{"formula": "CaLaZn(PO₄)F₄", "sg": "I-4", "xc": "r2SCAN meta-GGA", "formation enthalpy [eV atom⁻¹]": -3.3}
{"formula": "IrAsTe", "sg": "P2₁3", "xc": "r²SCAN+rVV10", "formation enthalpy [eV atom⁻¹]": -0.5}
{"formula": "rock salt scandium phosphide", "xc": "r2SCAN meta-GGA", "formation enthalpy [eV atom⁻¹]": -1.7, "measured": "formation enthalpy -343 kJ/mol (298 K, Knudsen effusion at 1767-2209 K)"}
{"formula": "sodium zirconium nitride (NaZr₂N₃)", "sg": "P-3m1", "xc": "r2SCAN meta-GGA", "formation enthalpy [eV atom⁻¹]": -1.6}
{"formula": "manganese orthogermanate", "sg": "Pnma", "xc": "r²SCAN+U", "formation enthalpy [eV atom⁻¹]": -2.0}
{"formula": "cesium bismuth hafnium oxide (Cs₅BiHfO₃)", "sg": "P2₁/m", "xc": "r²SCAN+rVV10", "formation enthalpy [eV atom⁻¹]": -1.9}
{"formula": "NiPt₂ intermetallic", "sg": "P-3m1", "xc": "DFT (PBEsol)", "formation enthalpy [eV atom⁻¹]": 0.0}
{"formula": "Sc₄TaC₃SBr", "sg": "R3m", "xc": "r2SCAN meta-GGA", "formation enthalpy [eV atom⁻¹]": -1.2}
{"formula": "ScHf8N11", "sg": "Cm", "xc": "r2SCAN meta-GGA", "formation enthalpy [eV atom⁻¹]": -1.9}
{"formula": "CsAgGeF6", "sg": "F-43m", "xc": "HSE06 hybrid DFT", "formation enthalpy [eV atom⁻¹]": -2.4}
{"formula": "Mg₃GeTe", "sg": "R-3m", "xc": "r²SCAN+rVV10", "formation enthalpy [eV atom⁻¹]": -0.6}
{"formula": "potassium tantalum niobium oxide (K₃TaNb₂O₉)", "sg": "P3m1", "xc": "HSE06 hybrid DFT", "formation enthalpy [eV atom⁻¹]": -2.6}
{"formula": "CaSiP₂", "sg": "Fdd2", "xc": "r²SCANh", "formation enthalpy [eV atom⁻¹]": -0.8}
{"formula": "Cr₂Zr₂SiO₁₂", "sg": "Pbcn", "xc": "r2SCAN meta-GGA", "formation enthalpy [eV atom⁻¹]": -2.6}
{"formula": "Ba16Al7TiGeSb7S40", "sg": "Cm", "xc": "HSEsol", "formation enthalpy [eV atom⁻¹]": -1.6}
{"formula": "tin tantalum oxide (Sn₃Ta₅O₁₅)", "sg": "P4bm", "xc": "r2SCAN meta-GGA", "formation enthalpy [eV atom⁻¹]": -2.6}
{"formula": "Na5In2SbTe4S4", "sg": "P2", "xc": "r2SCAN meta-GGA", "formation enthalpy [eV atom⁻¹]": -0.8}
{"formula": "VMo₇PdAu₃ intermetallic", "sg": "P4₂mc", "xc": "r2SCAN meta-GGA", "formation enthalpy [eV atom⁻¹]": 0.2}
{"formula": "BiMgZnVO6", "sg": "P21/m", "xc": "r2SCAN meta-GGA", "formation enthalpy [eV atom⁻¹]": -2.2}
{"formula": "LiB32N32", "sg": "P-3m1", "xc": "r²SCAN+rVV10", "formation enthalpy [eV atom⁻¹]": -1.4}
{"formula": "KLiY2Ge2S6", "sg": "P21/m", "xc": "r²SCAN+rVV10", "formation enthalpy [eV atom⁻¹]": -1.5}
{"formula": "Ni₂CuAl₃ intermetallic", "sg": "Cmmm", "xc": "r2SCAN meta-GGA", "formation enthalpy [eV atom⁻¹]": -0.5}
{"formula": "CsCd2AsTe", "sg": "P4/mmm", "xc": "r²SCAN+rVV10", "formation enthalpy [eV atom⁻¹]": -0.6}
{"formula": "Ag2PdCl4", "sg": "Pbca", "xc": "r²SCAN+rVV10", "formation enthalpy [eV atom⁻¹]": -0.7}